Calculations on NbO2 (space group Fm-3m) with LDA (VWN) yield a density of states within about 0.2 eV of the Fermi level of 1.200 states/eV per atom and a mean Fermi velocity of 1.876 10⁵ m/s.
With r²SCAN-L, we obtain for Ba2MnMoO6 (space group Fm-3m) (at 10 GPa) a density of states within about 0.2 eV of the Fermi level of 0.316 states/eV per atom, a spin polarisation near the Fermi level of 14.81 % and a largest spin moment on one atom of 4.045 μB. Measurements on Ba2MnMoO6 (Fm-3m) at ambient pressure find an ordered moment of 3.87 μB (for Mn, 1.5 K, neutron powder diffraction).
With HSE06 hybrid DFT, we obtain for Cu<sub>7</sub>Pt<sub>2</sub> (space group P-31m) a density of states within about 0.2 eV of the Fermi level of 0.293 states/eV per atom.
Calculations on Sc2MnIr3 (space group P-3m1) with DFT (PBEsol) yield a density of states within about 0.2 eV of the Fermi level of 0.405 states/eV per atom, a spin polarisation near the Fermi level of 61.94 % and a largest spin moment on one atom of 3.620 μB.
Calculations on AuCu<sub>2</sub>GaMg<sub>4</sub> (space group R-3m) with r2SCAN meta-GGA yield a density of states within about 0.2 eV of the Fermi level of 0.259 states/eV per atom.
With OFR2, we obtain for RuSi<sub>2</sub> (space group P4/mmm) a density of states within about 0.2 eV of the Fermi level of 0.276 states/eV per atom and a mean Fermi velocity of 4.140 10⁵ m/s.
Calculations on MoCrIr6 (space group P4/mmm) (-4.5% uniaxial strain along [100], other dimensions held) with r2SCAN meta-GGA yield a density of states within about 0.2 eV of the Fermi level of 0.572 states/eV per atom, a spin polarisation near the Fermi level of 44.20 % and a largest spin moment on one atom of 2.681 μB.
Calculations on Hg<sub>2</sub>PoTe (space group P4/mmm) (+3% uniaxial strain along [110]) with r2SCAN meta-GGA yield a density of states within about 0.2 eV of the Fermi level of 0.597 states/eV per atom, a mean Fermi velocity of 7.379 10⁵ m/s and a uniaxial stress, positive in tension of 1.619 GPa.